DFT results

formula; symmetry; system; theory; remark; result; expt.
Ga2PN; P-4m2; -; r2SCAN+D4; -; volume 15.3 Å³ per atom; -
LaNi2B2C; I4/mmm; -; DFT (PBEsol); -; density of states within about 0.2 eV of the Fermi level 0.369 states/eV per atom; -
Ti2MoRu; P4/mmm; -; DFT (r2SCAN); -; bulk modulus 204 GPa; -
B1 SrTe; -; biaxially strained by +0.8% in the (001) plane; GW (G₀W₀@PBE); -; theoretical smallest direct gap 3.619 eV; unstrained SrTe (Fm-3m): smallest direct gap 3.6 eV (optical spectroscopy)
D022 TaAl3; I4/mmm; -; PET-OMAD-S (machine-learned potential); -; "shear modulus (Hill average) 83.94 GPa; Young's modulus (Hill average) 205.7 GPa; highest zone-centre vibration of the computed cell 380.1 cm⁻¹; Poisson's ratio (Hill average) 0.225; longitudinal speed of sound in a polycrystal 5.824 km/s; transverse speed of sound in a polycrystal 3.468 km/s"; -
zinc blende AlP; F-43m; +2% uniaxial deformation along [001], cell otherwise fixed; HSE06@PBE; -; theoretical smallest direct gap 3.926 eV; unstrained AlP (zincblende, F-43m): smallest direct gap 3.62 eV (300 K, excitonic gap, photoluminescence)
Cd2STe; R3m; -; Stillinger-Weber (force field); -; volume 29.1 Å³ per atom; -
InGaAlP3; P3m1; -; DFT (PBEsol); -; hole mass (harmonic mean over directions) 0.237 m_e; -
ceria (CeO2); Fm-3m; -1% uniaxial strain along [111]; DFT (PBEsol); -; "energy relative to the unstrained cell 0.742 meV/atom; uniaxial stress, positive in tension -1.677 GPa"; -
TaAl; P4/mmm; -; DFT (PBEsol); -; "density of states within about 0.4 eV of the Fermi level 0.429 states/eV per atom; Drude plasma energy (mean over directions) 5.364 eV; Drude plasma energy (in the basal plane) 4.718 eV; Drude plasma energy (along c) 6.465 eV; resistivity times mean free path, ρλ (mean over directions) 12.96 10⁻¹⁶ Ω m²; resistivity times mean free path, ρλ (in the basal plane) 15.94 10⁻¹⁶ Ω m²"; -
AlBNP; P3m1; biaxially strained by +0.8% in the (0001) plane; DFT (PBEsol); -; volume 11.6 Å³ per atom; -
TiW3; Cmmm; -; DFT (PBE); -; volume 16.1 Å³ per atom; -
T2-MgAl2C2; -; under uniaxial strain of -3% in the [11-20] direction; DFT (PBEsol); -; theoretical smallest direct gap 2.631 eV; -
MgCdZnS3; P3m1; -; DFT (PBEsol); without LO-TO splitting; top optical phonon 367 cm⁻¹; -
YScGa2N4; P4mm; using the YScIn2N4 cell parameters; DFT (r2SCAN); -; mean electron mass 0.14 electron masses; -
Li2RhAl; F-43m; -; PET-OMAD-S (machine-learned potential); -; volume 13.1 Å³ per atom; volume 13.57 Å³/atom (diffraction)
TaNbN; P3m1; -; AM05; -; volume 13.3 Å³ per atom; -
B2 RuAl; Pm-3m; -; DFT-LDA; -; density of states within about 0.4 eV of the Fermi level 0.731 states/eV per atom; -
rock salt LiCl; Fm-3m; -; rSCAN; -; mean electron mass 0.46 electron masses; -
KTaSe3; Pm-3m; -; WC; -; density of states within about 0.2 eV of the Fermi level 0.425 states/eV per atom; -
NaTaN2; R-3m; -; MACE-MPA-0 (machine-learned potential); -; volume 12.4 Å³ per atom; -
B2 MgY; Pm-3m; +1.6% uniaxial strain along [110]; DFT (PBEsol); -; resistivity at 300 K 46.4 μΩ cm; -
ZrS; P4/nmm; sheared by +2.25% between the [100] and [001] axes; DFT-LDA; doubtful; mean Fermi velocity 5.036 10⁵ m/s; -
Al5BN6; P31m; -; DFT (PBEsol); -; "density 3.311 g/cm³; mean distance to the nearest neighbour 1.762 Å; lattice constant a 5.247 Å; lattice constant c 4.832 Å; mean distance from Al to its 4 nearest neighbours 1.891 Å; mean distance from B to its 4 nearest neighbours 1.625 Å"; -